Simulation summary

DFT (LDA) predicts that ZnPb2HgS4 (space group P-42m) has a mean atomic volume of 27.4 A^3/atom.
DFT (r2SCAN) gives Zn4OTe3 (space group P-43m) a density of states within about 0.4 eV of the Fermi energy of 0.256 states/eV per atom.
HISS predicts that ZnGa2SiAs4 (space group I-42m) (ε_biax = -2% in the (100) plane) has a lowest optical-branch frequency at the BZ center (negative for an imaginary mode) of 85.82 cm-1.
DFT-PBEsol predicts that Ta3Mo2Rh (space group P4/mmm) has a mean atomic volume of 16.1 A^3/atom.
r2SCAN+D3(BJ)-ATM gives orthorhombic perovskite KNbO3 a mean atomic volume of 12.9 A^3/atom. As measured, KNbO3 (Amm2) has a volume of 12.94 Å³/atom (diffraction).
DFT (r2SCAN) gives HfMo2N (space group P4/nmm) a ρ of 11.59 g/cm³, a mean distance to the closest neighbouring atom of 2.342 angstrom, a length of lattice vector a of 3.164 angstrom, a c lattice constant of 11.00 angstrom and an average distance from the Mo site to its first coordination shell of 2.670 angstrom.
PET-OMat-S (machine-learned potential) predicts that SrGaB2O6 (space group R-3) (ε_biax = -0.5% in the (0001) plane) (remark: without LO-TO splitting) has a highest phonon wavenumber at q = 0 (without LO–TO splitting) of 1181 cm-1.
vdW-DF2 predicts that rhombohedral Sb2Te3 (space group R-3m) (+1.2% shear strain between [1-100] and [11-20]) has a strain-induced change in total energy of 0.357 meV/atom and a shear stress τ of 0.250 GPa.